According to PBE0@PBE, a 2D slab of BO2N (uniaxially strained in-plane by -0.5%, normal to a shortest lattice vector) has a calculated smallest direct gap of 3.166 eV.

According to HSE06@PBE, tetragonal tin(IV) fluoride (I4/mmm) (+1.6% biaxial (001) strain at constant perpendicular cell length) has a calculated smallest direct gap of 5.657 eV.

According to vdW-DF-cx, rhombohedral Mg3Pb5S7Se (R3m) (biaxially strained by +1.6% in the (0001) plane) has a calculated smallest direct gap of 0.679 eV.

According to PBE, monoclinic MgZnO2 (Cm) has a calculated smallest direct gap of 1.978 eV. In the lab, MgZnO2 (alloy, P63mc) shows a band gap of 4.5 eV (film).

At the r2SCAN level, trigonal InAlN2 (P3m1) (+1.5% axial strain along [0001] at fixed cross-section) shows a calculated smallest direct gap of 1.239 eV. In experiments on Al0.5In0.5N (alloy, wurtzite, P63mc), the optical gap is 2.56 eV (film, sputtered on sapphire, degenerate n-type 10^20-10^21 cm-3, Burstein-Moss shifted).

According to HSE03, rhombohedral PZT 50/50 (R3m) (biaxially strained by +0.5% in the (0001) plane) has a calculated smallest direct gap of 4.022 eV.

According to r2SCAN, hexagonal In2GaAlS6 (P-6m2) has a calculated smallest direct gap of 0.867 eV.

At the HSE06 level, zuktamrurite (iron diphosphide) (biaxially strained by +4.5% in the (001) plane) shows a calculated smallest direct gap of 1.862 eV.

At the PBE+D3(BJ) level, W2SSe3 (P-3m1) shows a calculated smallest direct gap of 1.540 eV.

According to HSE06@PBE, hexagonal yttrium orthoaluminate has a calculated smallest direct gap of 5.778 eV.

According to PBE, orthorhombic SnWO5 (Pmn21) (uniaxially strained by -3% along [100]) has a calculated smallest direct gap of 1.387 eV.

According to r2SCAN+D3(BJ), cubic ruthenium tetroxide (at 1 gigapascals) has a calculated smallest direct gap of 2.521 eV.